Computed values

γ-InSe (space group R3m), two-dimensional crystal, 2L; DFT (LDA); calculated E_g 0.87 eV [lab value: InSe (gamma, layered, R3m): optical gap = 1.9 eV (few layers, 2 layers, photoluminescence)]
WGeSi (100) (space group I4mm), 6.6 Å thin film; revPBE; DOS within ~0.2 eV of E_F 0.764 states/eV per atom
Al3Ba3SiGe2 (space group R32); optB88-vdW; DOS within ~0.4 eV of E_F 0.536 states/eV per atom
ordered Ge1.5Si1.5N4 (space group P-6), neutral vacant Ge site, vs. pure elements, 28 atoms/cell; PET-OMat-S (machine-learned potential); E_form 8.84 eV
ordered Sn0.5Ge0.5O2 (001) (space group P21/c), 7.4 Å thin film; hybrid DFT (HSE06); calculated E_g 2.23 eV
Al2Zr5C3 (space group C2/m), B substitutional on C (site 1 of 2), 1/9 substitution; DFT (r2SCAN); substitutional energy 1.38 eV
tetragonal scheelite BiVO4 (space group I41/a), (001) surface, 8.7 Å film; DFT (LDA); calculated E_g 1.87 eV
3R-RhCuO2 (11-20), 4.6 Å thin film; DFT (r2SCAN); ⟨d_NN⟩ 1.858 Å; vertical distance between the film's topmost and bottommost nuclei 2.922 Å; smallest interatomic separation 1.806 Å
alpha-Si3N4 (space group P31c), neutral vacant N site (site 2 of 4), in the silicon-rich limit, using a cell of 28 atoms; DFT (PBE) (remark: doubtful: it includes the strain energy of another functional's geometry); E_form 3.55 eV
Ru (space group Fm-3m), (001) surface, 3.7 Å film; DFT (r2SCAN) (remark: doubtful: it includes the strain energy of another functional's geometry); surface energy γ 3.15 J/m²
Te (space group C2); DFT (PBEsol); lattice parameter a 7.434 Å; lattice constant b 4.295 Å; c 5.956 Å; density 6.686 g/cc; ⟨d_NN⟩ 2.904 Å; average distance d_avg from Te to the 2 nearest atoms 2.905 Å [lab value: Te (hexagonal (trigonal symmetry), P3121): density = 6.24 g/cm³ (298 K)]
TiCdCl6, Hf substitutional on Ti in a sheet, 1/4 substitution; hybrid DFT (HSE06); IP 8.77 eV
VPt3 (space group Pm-3m), (111) surface, 13.6 Å film; DFT (PBEsol); net magnetic moment μ 0.25 μB per atom
CuRb3O2 (space group P21/c), Ba substitutional on Rb (site 2 of 3), 1/12 substitution; DFT (PBEsol); substitutional energy -0.37 eV
rutile MoO2 (001), 7.9 Å thin film; PET-OMat-S (machine-learned potential) (remark: doubtful: the cells may differ in a second way, such as a distortion that only some of them made, so their differences needn't come from the stated change); surface energy γ 1.72 J/m²
CoSbS (space group P213), neutral S-on-Sb antisite, vs. pure elements, 24 atoms/cell; LAK (remark: doubtful: it includes the strain energy of another functional's geometry); E_form 0.18 eV
ordered Ga0.8Al0.2P (space group R3m); DFT (r2SCAN); calculated E_g 1.85 eV
CuAg7O4 (space group R-3m), neutral Ag vacancy (site 3 of 3), 24-atom cell; DFT (PBEsol); calculated gap between the highest occupied and lowest unoccupied levels 0.000 eV
GaAlIn2O6 (space group R3); rSCAN; atomic volume 10.6 Å³/atom
Ga5InPSb5 (space group Pmm2), Si substitutional on Ga (site 1 of 5), 20% Si doping; DFT (PBE); calculated gap between the highest occupied and lowest unoccupied levels 0.000 eV
GaVC2 (space group P63mc); WC; CBM effective mass 0.64 mₑ
Hf2Nb3WN6 (space group P3m1), neutral W vacancy, 48-atom cell; DFT (PBE); average outward displacement of the defect's nearest neighbors 0.089 Å; largest displacement of a host atom 0.120 Å
monoclinic HfO2 (space group P21/c), (010) surface, 5.2 Å film; DFT (PBE); surface energy γ 2.40 J/m²
AlGdO3 (space group C2/m); DFT (PBEsol) (remark: doubtful); hole effective mass (harmonic mean over directions) 2.708 mₑ
Si5C (space group I-4m2), B substitutional on C, 1/5 substitution; DFT (PBEsol); substitutional energy -0.74 eV
NbTaLi2O6 (space group R3); DFT (PBEsol); max. Γ phonon freq. (computed cell) 891.5 cm⁻¹; enthalpy of mixing ΔH_mix from the R3c end members LiTaO3 and LiNbO3 1.800 meV atom⁻¹
Sn2ZnMgO6 (space group R3), Al substitutional on Zn, 1/4 substitution; PET-OMat-S (machine-learned potential); substitutional energy -2.74 eV
ordered Hf0.2Zr0.8O2 (101) (space group I4/m), 8.5 Å thin film; MACE-MPA-0 (machine-learned potential); surface energy γ 0.78 J/m²
YSc2N3 (space group I4/mmm), (110) surface, 4.6 Å film; AM05; surface energy γ 1.12 J/m²
orthorhombic perovskite ZrBaS3; hybrid DFT (HSE06); calculated E_g 1.80 eV [lab value: band gap = 1.94 eV (powder)]
WS2 (space group P63/mmc), Sb substitutional on W, 1/8 substitution; PBE+D3(BJ); lattice parameter a 3.235 Å; c 11.99 Å; average nearest-neighbor distance at the 6-coordinate dopant site 2.531 Å; change in average atomic volume 4.022 %
γ-CuBr (110), 8.1 Å thin film; DFT (LDA) (remark: doubtful: this method may have relaxed the cell to another structure than the given one); surface energy γ 0.17 J/m²